Calculated properties

Within r²SCAN, double perovskite Ba2MnWO6 (space group Fm-3m) is found to have a largest site-resolved magnetic moment of 4.18 Bohr magnetons, a magnetisation μ0M of 0.00 T and an energy gain of the FM state over the most stable alternative spin configuration of -16 meV per magnetic atom. When it is measured, the ordered moment is 4.5 μB (for Mn, give or take 0.1, at 2 K, by neutron diffraction, on a powder).
Mo3Co3Ge2P (space group P-62m) was studied in PBE, where its largest site-resolved magnetic moment equals 0.52 Bohr magnetons, its magnetisation μ0M equals 0.22 T, its abs((N_↑ − N_↓)/(N_↑ + N_↓)) at EF equals 23 % and its energy gain of the FM state over the most stable alternative spin configuration equals 5 meV per magnetic atom.
the cesium oxide CsO2 (space group Pnma) was studied in r²SCAN+U, where its largest site-resolved magnetic moment equals 0.32 Bohr magnetons, its magnetisation μ0M equals 0.16 T and its energy gain of the FM state over the most stable alternative spin configuration equals 4.5 meV per magnetic atom.
Within r²SCAN, the titanium iron tin antimonide Ti2Fe4SnSb (space group R-3m) is found to have a largest site-resolved magnetic moment of 1.96 Bohr magnetons, a magnetisation μ0M of 0.00 T and an abs((N_↑ − N_↓)/(N_↑ + N_↓)) at EF of 0.0 %.